When a Ga(As)[0] center (site 1 of 3) in GaAl5As4Sb2 (P2, no. 3) (24-atom cell) is calculated with TASK, the calculated largest gap near EF is 0.654 eV and the calculated energy separation between the highest filled and lowest empty states is 0.000 eV. We ran DFT-HSE06 on Li substituting for Pb (site 2 of 3) in Pb3TiO5 (P21) (1 in 12) and found that its calculated largest gap near EF is 2.549 eV, its calculated energy separation between the highest filled and lowest empty states is 1.108 eV and its net spin magnetization integrated over the cell is 1 Bohr magnetons. We ran DFT-HSE06 on ZnIn2S2Se2 (P1, no. 1) and found that its calculated largest gap near EF is 2.214 eV and its calculated energy separation between the highest filled and lowest empty states is 2.214 eV. When a V(O)[0] center (3-fold site) in KHfO3 (C2/m, no. 12) (40-atom cell) is calculated with DFT-HSE06, the calculated largest gap near EF is 2.641 eV and the calculated energy separation between the highest filled and lowest empty states is 2.641 eV. When an Ag(K) center (site 1 of 2) in K2GeSe3 (P-1, no. 2) (1 in 12) is calculated with DFT-HSE06, the calculated largest gap near EF is 2.441 eV and the calculated energy separation between the highest filled and lowest empty states is 2.441 eV. We ran HSEsol on an Ir(Ga) center in Ga2S2Te (I4_1md, no. 109) (1 in 12) (remark: doubtful) and found that its calculated largest gap near EF is 1.018 eV. When Fr2PtCl6 (Fm-3m, no. 225) is calculated with TASK, the calculated largest gap near EF is 2.609 eV and the calculated energy separation between the highest filled and lowest empty states is 2.609 eV. Measurements on Ca4IrO6 (R-3c) find an ordered moment of 0.42 μB (for Ir, taking the moments' arrangement from a calculation, at 4 K, by neutron diffraction, on a powder). When Ca4IrO6 (R-3c) is calculated with B1WC, the calculated largest gap near EF is 2.581 eV and the max. atomic spin moment ms is 0.649 Bohr magnetons. We ran TASK on Mg2Cd4SeTe5 (Pmm2) and found that its calculated largest gap near EF is 2.438 eV and its calculated energy separation between the highest filled and lowest empty states is 2.438 eV. We ran DFT-r2SCAN on Be16PO15 (Cm, no. 8) and found that its calculated largest gap near EF is 4.337 eV and its calculated energy separation between the highest filled and lowest empty states is 1.067 eV. We ran r²SCAN+SOC on a Ga(Hg) center in BeHgS2 (R3m, no. 160) (1 in 13) and found that its calculated largest gap near EF is 1.229 eV and its calculated energy separation between the highest filled and lowest empty states is 0.000 eV. We ran DFT-HSE06 on Sr substituting for Ba (10-fold site) in Ba2CdS3 (Pnma) (1 in 16) and found that its calculated largest gap near EF is 3.167 eV and its calculated energy separation between the highest filled and lowest empty states is 3.167 eV. When MgSiN2 (Pna21) is measured, the band gap is 5.6 eV (wurtzite-type superstructure, orthorhombic, powder, X-ray absorption and emission spectroscopy). When orthorhombic MgSiN2 (Pna21) is calculated with DD-PBE0, the calculated largest gap near EF is 6.257 eV and the calculated energy separation between the highest filled and lowest empty states is 6.257 eV. We ran DFT-HSE06 on Sr substituting for K in K2MnF6 (Fm-3m) (1 in 8) and found that its calculated largest gap near EF is 4.614 eV, its calculated energy separation between the highest filled and lowest empty states is 0.000 eV, its net spin magnetization integrated over the cell is 13 Bohr magnetons and its max. atomic spin moment ms is 3.142 Bohr magnetons. When CsKZn2As2 (P-3m1, no. 164) is calculated with r²SCAN+SOC, the calculated largest gap near EF is 0.715 eV and the calculated energy separation between the highest filled and lowest empty states is 0.715 eV. Experiment gives ZnP2 (P21/c) a band gap of 1.6 eV (black modification (type 2), single crystal, 2 K, from D exciton series, E perpendicular to c). We ran HSE12 on β-ZnP2 (P2_1/c, no. 14) and found that its calculated largest gap near EF is 1.693 eV and its calculated energy separation between the highest filled and lowest empty states is 1.693 eV. We ran DFT-HSE06 on a Sc(Y) center in y-Y2Si2O7 (1 in 8) and found that its calculated largest gap near EF is 6.757 eV and its calculated energy separation between the highest filled and lowest empty states is 6.757 eV. In the lab, undoped Al2O3 (R-3c) shows a band gap of 8.8 eV. We ran DFT-HSE06 on a Mn(Al) center in sapphire (Al2O3) (1 in 16) (remark: doubtful) and found that its calculated largest gap near EF is 2.857 eV. We ran DFT-HSE06 on Mg substituting for Li in KLiCu2Br4 (I222) (1 in 4) and found that its calculated largest gap near EF is 2.880 eV and its calculated energy separation between the highest filled and lowest empty states is 0.000 eV. We ran DFT-r2SCAN on a Cd(In) center in TlCu2InCl6 (R-3, no. 148) (1 in 4) and found that its calculated largest gap near EF is 1.646 eV and its calculated energy separation between the highest filled and lowest empty states is 0.000 eV. When a V(S)[0] center (site 5 of 8) in CaSb2S4 (P1, no. 1) (28-atom cell) is calculated with DFT-HSE06, the calculated largest gap near EF is 1.849 eV and the calculated energy separation between the highest filled and lowest empty states is 1.849 eV. In experiments on undoped TeO3 (VF3-type rhombohedral (phase I, beta-TeO3), R-3c), the band gap is 3.25 eV (powder). We ran DD-RSH-CAM on Pd substituting for Te in TeO3 (R-3c) (1 in 8) (remark: doubtful) and found that its calculated largest gap near EF is 1.167 eV. When a W(i)[0] center in W4MoS7Se3 (Cm, no. 8) (30-atom cell) is calculated with rVV10, the calculated largest gap near EF is 0.319 eV and the calculated energy separation between the highest filled and lowest empty states is 0.000 eV. When Cd substituting for Lu in LuBi2O4I (P4/mmm) (1 in 4) is calculated with DFT-PBEsol, the calculated largest gap near EF is 1.468 eV and the calculated energy separation between the highest filled and lowest empty states is 0.000 eV.